First-principles data

Formula & Space group & Case & Theory & Remark & Result & experiment \\
\hline
As1 Cd1 Cl1 Si1 & P3m1 & - & rev-vdW-DF2 & - & lattice constant a 4.162 Å; lattice constant c 13.65 Å; density 4.067 g/cm³; mean distance to the nearest neighbour 2.534 Å; shortest distance from Cl to its first shell of neighbours 2.411 Å; longest distance from Cl to its first shell of neighbours 2.787 Å & - \\
Al2 Ga3 In1 P6 & Pm & - & SevenNet-l3i5 (machine-learned potential) & - & formation energy -0.46 eV/atom & - \\
Al2 Ba1 In2 & Imm2 & - & GGA-PBEsol & - & volume 26.0 Å³/atom & - \\
Co8 Nb1 Ti1 W2 & P3m1 & +2.25% biaxial strain in the (11-20) plane & vdW-DF-cx & - & net magnetic moment 0.13 μB/atom & - \\
Ga1 Sb2 Sc1 & P3m1 & - & PET-OMAD-S+D3(BJ) (machine-learned potential) & - & lowest optical phonon at the zone centre (negative if imaginary) -25.30 cm⁻¹ & - \\
Ta2 Ti3 & P3m1 & - & DFT-LDA & - & density of states within about 0.2 eV of the Fermi level 1.429 states/eV per atom & - \\
wurtzite CdTe & - & - & PBEsol0 & - & computed band gap 1.90 eV & CdTe (wurtzite, P63mc): band gap 1.53 eV (nanostructure, micro-photoluminescence) \\
Co6 Ge6 Hf1 & P6/mmm & +2% uniaxial strain along [11-20] & PET-OMat-S (machine-learned potential) & - & energy relative to the unstrained cell 3.760 meV/atom; uniaxial stress, positive in tension 4.493 GPa & - \\
Fe1 Pt3 & Cmmm & - & GGA-PBE & - & net magnetic moment 1.02 μB/atom & Fe0.25Pt0.75 (alloy, Fm-3m): saturation moment per atom 0.94 μB (4.2 K, magnetization) \\
Co3Ni2Si10 & I4/mmm & -2.4% biaxial strain in the (110) plane, other dimensions held & MACE-MPA-0 (machine-learned potential) & - & energy relative to the unstrained cell 21.12 meV/atom; mean in-plane stress, positive in tension -11.45 GPa & - \\
C2 Si1 Ti1 & R3m & - & SevenNet-l3i5 (machine-learned potential) & - & elastic constant C44 35.52 GPa; Poisson's ratio (Hill average) 0.331 & - \\
C1 Ge1 & Cm & +1.2% uniaxial strain along [010] & GFN1-xTB (tight binding) & - & computed band gap 0.00 eV & - \\
Al1 Co1 & R$\bar{3}$m & - & GGA-PBE & - & net magnetic moment 0.36 μB/atom & - \\
AgCu2Ge & Pm & - & TPSS & doubtful: it includes the strain energy of another functional's geometry & formation energy 0.06 eV/atom & - \\
w-AlN & - & at 9 GPa & GGA-PBEsol & - & mean electron effective mass 0.31 m_e & - \\
ordered Sn$_{0.25}$Ge$_{0.625}$Si$_{0.125}$ & Pm & +3% uniaxial strain along [100] & PBE+D3(BJ) & - & volume 26.1 Å³/atom & - \\
In2Al3P4As & R3m & - & GGA-PBEsol & - & volume 22.8 Å³/atom & - \\
Co3NiSi8 & I4/mmm & -1% biaxial strain in the (001) plane & GGA-PBE & - & lattice constant a 5.333 Å; lattice constant c 10.87 Å; density 4.944 g/cm³; mean distance to the nearest neighbour 2.319 Å; shortest distance from Co to its first shell of neighbours 2.317 Å; longest distance from Co to its first shell of neighbours 2.320 Å & - \\
Ag1 Al1 Sb2 Te5 & P3m1 & - & r2SCAN+rVV10 & - & lattice constant a 4.196 Å; lattice constant c 17.03 Å; density 6.501 g/cm³; mean distance to the nearest neighbour 2.924 Å & - \\
Ag1 Cu1 Se1 & Cmcm & - & MACE-MPA-0+D3(BJ) (machine-learned potential) & - & bulk modulus 44 GPa & - \\
BaCaHfZrO6 & I-4 & -1% biaxial strain in the (100) plane & GGA-PBEsol & - & mean electron effective mass 1.21 m_e & - \\
Co6PtPd & P4/mmm & on the lattice of Co6PtNi & DFT-LDA & - & computed band gap 0.00 eV & - \\
Ge1 N4 Si2 Zn1 & I$\bar{4}$ & - & MACE-MPA-0 (machine-learned potential) & - & volume 11.6 Å³/atom & - \\
fcc Co & - & at 20 GPa & GGA-PBEsol & - & density of states within about 0.2 eV of the Fermi level 1.085 states/eV per atom; mean Fermi velocity 3.882 10⁵ m/s; spin polarisation near the Fermi level -68.71 %; largest spin moment on one atom 1.638 μB; Drude plasma energy (mean over directions) 7.734 eV; resistivity times mean free path, ρλ (mean over directions) 4.301 10⁻¹⁶ Ω m² & Co (P63/mmc): product of resistivity and mean free path 12.2 10⁻¹⁶ Ω m² (film, by Fuchs' model, Fuchs-Sondheimer fit of resistivity against thickness); Co (P63/mmc) at ambient pressure: plasma energy 3.97 eV (Drude fit by eye to infrared optical constants); Co (cubic close-packed (fcc), nanocrystalline, Fm-3m): ordered moment 1.8 μB (film, 21.6 nm, for Co, 300 K, SQUID magnetometry) \\
N4 Ti1 V2 Zr1 & P2/m & -2.4% biaxial strain in the (001) plane & r²SCAN & doubtful & longest distance from Zr to its first shell of neighbours 2.184 Å; strain normal to the (001) plane 1.965 % & - \\
Dy2 Ir1 Ni1 & Fm$\bar{3}$m & +1.5% uniaxial strain along [001] & GGA-PBEsol & - & net magnetic moment 2.41 μB/atom & - \\
Al1 In2 N3 & Immm & - & GW (G0W0@PBE) & - & computed smallest direct gap 1.866 eV & - \\
Cu5 In3 O4 & C2/m & - & DFT-LDA & - & density of states within about 0.4 eV of the Fermi level 0.203 states/eV per atom & - \\
ordered Sn$_{0.5}$Ge$_{2.5}$N$_4$ & R$\bar{3}$m & at 8 GPa & HSE06@PBE & - & computed band gap 3.12 eV & - \\
Cr1 Li1 O6 Si2 & C2/c & spins alternating (001) planes & AM05 & - & net magnetic moment 0.00 μB/atom & - \\
Fe1 La2 O6 Sc1 & P4/mmm & - & GGA-PBE & - & density of states within about 0.2 eV of the Fermi level 0.421 states/eV per atom; spin polarisation near the Fermi level -76.75 % & - \\
Al1 Ge1 Na1 & P4/nmm & - & PW91 & - & density of states within about 0.2 eV of the Fermi level 0.138 states/eV per atom & - \\